## CeZr (space group R-3m, no. 166), +0.5% biaxial strain in the (0001) plane
DFT-PBEsol results
unit cell dimension a: 3.223 Å
cell parameter along the c axis: 16.04 Å
crystal density: 7.983 g cm⁻³
nearest-neighbor distance averaged over all atoms: 3.223 Å
minimum distance from Ce to its nearest neighbors: 3.223 Å
longest Ce–neighbour distance in the first coordination sphere: 3.258 Å

## Mn8TiZr3 (space group P3m1, no. 156)
DFT-PBE results
enthalpy of formation: -0.19 eV/atom

## CuGaO8W2 (space group P2, no. 3)
PET-MAD-S 1.6 (machine-learned potential) results
incompressibility: 160 GPa

## SeTe3Zr2 (space group P3m1, no. 156)
PBE+D3(BJ) results
enthalpy of formation: -0.87 eV/atom

## In2YAlN4 (space group Cm)
GW (G0W0@PBE) results
calculated bandgap: 1.31 eV

## Cu2MgSe4Sn (space group C2/m, no. 12)
DFT-PBE results
enthalpy of formation: -0.41 eV/atom

## L12 Fe3Ge
MACE-MPA-0 (machine-learned potential) results
enthalpy of formation: -0.08 eV/atom

## FePb2 (space group Pnnm, no. 58), on the lattice of FeSb2
DFT-PBEsol results
magnetization M: 0.04 Bohr magnetons per atom

## O4TaTi (space group P-4m2, no. 115)
MACE-MPA-0 (machine-learned potential) results
remark: without LO-TO splitting
highest Γ-point phonon frequency: 609 cm^-1

## FePdPtNi (space group Pmmm), on the lattice of FeCoPtNi
DFT-PBEsol results
nearest-neighbor distance averaged over all atoms: 2.548 Å
average distance from the Pd site to its 12 nearest neighbors: 2.570 Å

## SiC3 (space group Imm2), +3% uniaxial strain along [100]
PBE+D3(BJ) results
remark: doubtful
m_e*: 0.47 m₀

## Al6TeSe2S3 (space group Cm)
RPBE+D3 results
calculated minimum direct band gap: 1.494 eV

## GaN2Y (space group P-4m2, no. 115), -1.5% uniaxial strain along [001]
HSE06@PBE results
calculated minimum direct band gap: 2.777 eV

## C5Nb4Ta (space group Amm2, no. 38)
PET-OMat-S (machine-learned potential) results
incompressibility: 266 GPa

## O5Sb2 (space group P21/c, no. 14)
DFT-PBEsol results
calculated bandgap: 0.44 eV
lab value: O5Sb2 (phase not stated): band gap 3.0 eV (anodic passive film on the metal)

## NiAs-type MnSe, -2% biaxial strain in the (0001) plane
DFT (LDA) results
lowest q = 0 optical phonon frequency ν_opt (minus sign if imaginary): 121.9 cm^-1

## Fe3NiAs4 (space group Pm)
DFT-PBEsol results
remark: doubtful
D(E) averaged from about 0.2 eV below to about 0.2 eV above E_F: 0.477 states/eV per atom

## MoO8Ta2V (space group Cm, no. 8), +0.5% biaxial strain in the (001) plane
DFT-PBE results
unit cell dimension a: 12.33 Å
unit cell dimension b: 4.031 Å
cell parameter along the c axis: 6.701 Å
crystal density: 6.626 g cm⁻³
nearest-neighbor distance averaged over all atoms: 1.929 Å
minimum distance from Mo to its nearest neighbors: 1.777 Å

## AlIn3N4 (space group P-43m, no. 215), on the lattice of Ga3AlN4
GW (G0W0@PBE) results
calculated bandgap: 2.33 eV

## BaO6SrZr2 (space group P4/mmm, no. 123), +1.6% uniaxial strain along [001]
DFT-PBEsol results
cell volume per atom: 14.5 A^3/atom

## simple cubic Ge (space group Pm-3m)
DFT (LDA) results
elastic modulus C44: 14.37 GPa
ν_VRH: 0.344
isotropic aggregate V_P: 4.261 km s⁻¹
transverse sound velocity v_t of the polycrystalline aggregate: 2.080 km s⁻¹
Debye temperature (elastic): 263.2 K
lab value: Ge (Fd-3m): Poisson's ratio 0.278 (close to -s12/s11, cube-axis value), longitudinal speed of sound 5.5 km/s (single crystal); Ge (cubic, Fd-3m): transverse speed of sound 3.2 km/s; Ge (phase not stated): Debye temperature 374 K (listed as high-temperature value)

## cubic AlF3, +2% biaxial strain in the (001) plane
PET-MAD-S 1.6 (machine-learned potential) results
cell volume per atom: 12.1 A^3/atom
lab value: unstrained AlF3 (R-3c): volume 10.90 Å³/atom (diffraction)

## rhombohedral BiFeO3 (space group R3c)
CHGNet 0.3.0 (machine-learned potential) results
cell volume per atom: 12.8 A^3/atom
lab value: volume 12.46 Å³/atom (298 K, diffraction)

## In8S3Se5 (space group P3m1, no. 156)
DFT (LDA) results
remark: doubtful: it includes the strain energy of another functional's geometry
enthalpy of formation: -0.53 eV/atom

## Al2GaN5Sc2 (space group C2/m, no. 12)
PET-MAD-S 1.6+D3(BJ) (machine-learned potential) results
enthalpy of formation: -1.55 eV/atom

## α-Sn (space group Fd-3m)
DFT (LDA) results
cell volume per atom: 34.2 A^3/atom
lab value: volume 34.19 Å³/atom (diffraction)

## AlRu2Ta (space group P4/mmm, no. 123)
vdW-DF-C09 results
remark: without LO-TO splitting
highest Γ-point phonon frequency: 366 cm^-1

## NbW3Se8 (space group Pmm2), -3% uniaxial strain along [100]
r2SCAN+D3(BJ) results
unit cell dimension a: 3.239 Å
unit cell dimension b: 12.99 Å
cell parameter along the c axis: 5.823 Å
crystal density: 8.647 g cm⁻³
nearest-neighbor distance averaged over all atoms: 2.527 Å
minimum distance from Se to its nearest neighbors: 2.522 Å

## Sc2AlP3 (space group P-6m2)
DFT-PBEsol results
enthalpy of formation: -1.01 eV/atom

## InBN2 (space group P-62m)
DFT-r2SCAN results
calculated bandgap: 1.43 eV

## Pb2ZrTiO6 (space group Fm-3m), at 2.5 GPa
PBE+U results
calculated bandgap: 2.52 eV

## wurtzite AlP (space group P63mc, no. 186)
GFN1-xTB (tight binding) results
incompressibility: 69 GPa
lab value: AlP (F-43m): bulk modulus 95 GPa